1. Cs₂GaH₃P₄O₁₄ [P2₁/c]: r2SCAN meta-GGA volume 14.2 Å³ per atom [lab value: volume 14.11 Å³/atom (diffraction)]
2. Hf₂Mo₃Si₄ [P2₁/c]: r2SCAN meta-GGA volume 15.4 Å³ per atom
3. BaAcSbTe [R3m]: r²SCAN+rVV10 volume 41.1 Å³ per atom
4. YHfSi [P4/nmm]: r2SCAN meta-GGA volume 22.4 Å³ per atom
5. MgNi₄As₂ [P4₂/mnm]: r2SCAN meta-GGA volume 13.3 Å³ per atom
6. Sr₆PtSb₂ [P6̄2m]: r²SCAN+rVV10 volume 34.8 Å³ per atom
7. Rb₂SnBr₄ [Cmmm]: r²SCAN+rVV10 volume 43.3 Å³ per atom
8. K₂CeErSe₄ [P2/m]: r²SCAN+rVV10 volume 29.5 Å³ per atom
9. Nb₅W₂Mo₅ [C2/m]: r2SCAN meta-GGA volume 16.5 Å³ per atom
10. BiCoVO₅ [P1̄]: r²SCAN+U volume 13.6 Å³ per atom
11. BaPdThTe₃ [Cmcm]: r²SCAN+rVV10 volume 31.8 Å³ per atom
12. Au₅Ga [P2₁/m]: r2SCAN meta-GGA volume 17.5 Å³ per atom
13. Sr₃SbN [P6₃/mmc]: r²SCAN+rVV10 volume 28.2 Å³ per atom
14. Ca2Ni6P3 [P-62m]: r2SCAN meta-GGA volume 14.0 Å³ per atom
15. AgTiO(PO₄) [C2/c]: r2SCAN meta-GGA volume 11.7 Å³ per atom
16. Dy₅Pd₂In₄ [Pbam]: r2SCAN meta-GGA volume 24.1 Å³ per atom
17. YCuAg [P2₁/c]: r2SCAN meta-GGA volume 19.6 Å³ per atom
18. Ti₃TaGa₂N₂ [P3m1]: r2SCAN meta-GGA volume 13.1 Å³ per atom
19. La3Fe2C6 [P21/m]: r2SCAN meta-GGA volume 15.0 Å³ per atom
20. CoRuAs₄ [P2/m]: r2SCAN meta-GGA volume 16.1 Å³ per atom
21. Ca₂LaBiO₆ [P2₁/c]: r2SCAN meta-GGA volume 14.8 Å³ per atom
22. NiAu₆ [C2/m]: r2SCAN meta-GGA volume 16.8 Å³ per atom
23. Rb₂KLaBr₆ [P2₁/c]: r²SCAN+rVV10 volume 38.3 Å³ per atom
24. Mg₃P₂ [P4₂/nmc]: r2SCAN meta-GGA volume 21.8 Å³ per atom [lab value: Mg3P2 (Pn-3m): volume 20.75 Å³/atom (diffraction)]
25. Pu₂Te₄O₁₁Cl₂ [P1̄]: r²SCAN+U volume 18.7 Å³ per atom [lab value: volume 18.07 Å³/atom (100 K, diffraction)]
26. Au₂SnP₂ [Cmcm]: r2SCAN meta-GGA volume 20.6 Å³ per atom
27. Ta₂Rh₂Pt [C2/m]: r2SCAN meta-GGA volume 15.6 Å³ per atom
28. LiAc₆Si₂S₁₄ [P3]: r²SCAN+rVV10 volume 25.0 Å³ per atom
29. BiCrCl₆ [C2]: r²SCAN+U+rVV10 volume 26.6 Å³ per atom
30. FeAuBr₅ [C2/c]: r²SCAN+U+rVV10 volume 31.0 Å³ per atom
31. RbH5 [C2/m]: r2SCAN meta-GGA volume 12.8 Å³ per atom
32. La₃Rh₂PdSn₃ [P6̄2m]: r2SCAN meta-GGA volume 23.3 Å³ per atom